PtPdSn (C2/m) / r2SCAN / E_form -0.42 eV atom⁻¹
SrSnTeO6 (P312) / PBEsol / Debye temperature derived from elastic moduli 392.5 K
BaSr2MgAg2 (I4mm) / SG4 / V/N 32.1 A^3/atom
A15 Nb3Sb, at 4 GPa / r2SCAN / bulk modulus 199 GPa
InGa2As3 (C2/m) / r2SCAN / E_form -0.27 eV atom⁻¹
Ru2PtNi (P4mm) / PBEsol / bulk resistivity at room temperature 12.5 μΩ cm
cooperite (platinum(II) sulfide) / HSE06 / theoretical minimum direct energy gap 1.764 eV; vs experimental value: optical gap = 1.4 eV (at an unstated temperature, by diffuse reflectance)
CdCu2O3 (Pmmn) / r2SCAN / density 6.747 g/cm3 / average nearest-neighbor distance ⟨d_NN⟩ 1.938 Å / cell parameter a 3.999 Å / b lattice parameter 9.882 Å / unit-cell edge length c 3.581 Å / average distance d_avg from Cd to the 6 nearest atoms 2.361 Å
La4Pt2Cu3Ag3 (Fmm2) / WC / near-Fermi-level density of states (DOS, window half-width ≈ 0.4 eV) 0.643 states/eV per atom
Ag2HgGeS3Te (Cm), +3% biaxial strain in the (001) plane / optPBE-vdW / V/N 26.6 A^3/atom
KRhSe2 (P-3m1) / PET-OMat-S (machine-learned potential) (remark: without LO-TO splitting) / maximum zone-center phonon frequency (no LO-TO splitting) 223 cm^-1
HfAu4Al (Cmmm) / PET-MAD-S 1.6 (machine-learned potential) / bulk modulus 139 GPa